monoclinic Mo₆TaTi₂ (010) (space group C2/m), film thickness 13.2 Å
functional: r²SCAN
work function Φ: 4.7 eV

monoclinic Zr₂HfSe₃Te₂S (space group Cm)
functional: r2SCAN+D3(BJ)
volume per atom: 28 Å^3/atom

tetragonal Ga₂CdSiAs₄ (space group I4̄2m)
functional: GGA-PBEsol
calculated bandgap energy: 0.3 eV

hexagonal AlAgY (space group P6̄m2)
functional: GGA-PBEsol
lowest ω_opt(Γ) (< 0 if imaginary): 69.40 cm⁻¹

tetragonal Ag₆SrAs₂ (space group P4/mmm), point defect V_As⁰, 36-atom supercell
functional: r²SCAN
average outward movement of the atoms coordinating the defect site: -0.075 Å
largest displacement of a host atom: 0.120 Å

AgAu₂SrGe, (010) surface slab, t_film ≈ 9 Å, surface ∥ parent {100}_tet, Pb replacing the outermost Ge
functional: SOGGA
work function Φ: 3.5 eV

tetragonal PdTa₈ (100) (space group I4/mmm), film thickness 19.3 Å
functional: LDA
remark: doubtful: it includes the strain energy of another functional's geometry
surface energy per unit area: 3.7 J/m2

trigonal Al₂Fe₃Si (space group P3̄m1), point defect Ru_Fe (8-fold site), 1 out of 27
functional: PBEsol+DMFT
max. long-lived d moment (PM state): 0.377 μB
maximum instantaneous local moment of a d shell: 1.653 μB

rhombohedral AlCu₃Ni (space group R3m)
functional: GGA-PBEsol
Debye temperature derived from elastic moduli: 410.2 K

orthorhombic BiAsSe (110) (space group Pnma), film thickness 5.2 Å
functional: GGA-PBEsol
electron affinity: 3.7 eV

Pt2S3Se, Sb substituting for S (site 3 of 3) in a sheet, 1 in 18
functional: r2SCAN+D3(BJ)
substitution energy: 1.4 eV

orthorhombic Au₂La₃ (space group Fmmm)
functional: BEEF-vdW
density of states within about 0.4 eV of the Fermi energy: 1.237 states/eV per atom

SrIrIn4 (space group Pmma), Pb substituting for In (next to 2 Ir), 1 in 16
functional: r2SCAN+rVV10
density of states within about 0.4 eV of the Fermi energy: 0.228 states/eV per atom

trigonal Mo₃Ti₃Ge₂Si (space group P31m)
functional: OFR2
density of states within about 0.4 eV of the Fermi energy: 0.774 states/eV per atom

tetragonal InAg₃ (space group I4/mmm), point defect Ga_In, 20% Ga doping
functional: r²SCAN
remark: doubtful: the k-mesh, or the interpolation on it, may be too coarse
cell length a: 4.117 Å
unit-cell parameter c: 8.537 Å

orthorhombic VCa₂O₄ (010) (space group Pbam), film thickness 13.7 Å
functional: HSE
calculated bandgap energy: 3.2 eV

cubic ZrAg₃KS₄ (space group P4̄3m)
functional: GGA-PBEsol
volume per atom: 26 Å^3/atom

rhombohedral InAgLi₂Cl₆ (space group R3), point defect Sn_In, 1 out of 4
functional: PBE0
calculated HOMO-LUMO gap: 1.624 eV
cell spin magnetic moment: 1 μB
largest atomic spin magnetic moment: 0.299 μB

rutile germanium(IV) oxide
functional: DD-RSH-CAM
calculated width of the largest electronic gap close to E_F: 5.427 eV
calculated HOMO-LUMO gap: 5.427 eV
lab value: band gap 4.6 eV (rutile, single crystal, spectroscopic ellipsometry)

H4CoO2Br2 (space group C2/m), S substituting for Br, 1 in 6
functional: GGA-PBEsol
calculated width of the largest electronic gap close to E_F: 0.259 eV
calculated HOMO-LUMO gap: 0.259 eV

ZrTaIr2Si2 (space group P21/m), Ge substituting for Si (9-fold site), 1 in 8
functional: GGA-PBEsol
substitution energy: 0.9 eV

YRuP (space group P-62m)
functional: r²SCAN
density of states within about 0.4 eV of the Fermi energy: 0.302 states/eV per atom

trigonal ordered Mg₀.₁₂₅Zn₀.₈₇₅S₀.₆₂₅Se₀.₃₇₅ (space group P3m1), point defect Te_S (site 5 of 5), 1 out of 15
functional: r²SCAN
substitution energy: 1.1 eV

Ba2CdZnO2S2 (space group P3m1), (11-20) surface, 10.2 Å film
functional: r²SCAN
surface energy per unit area: 0.5 J/m2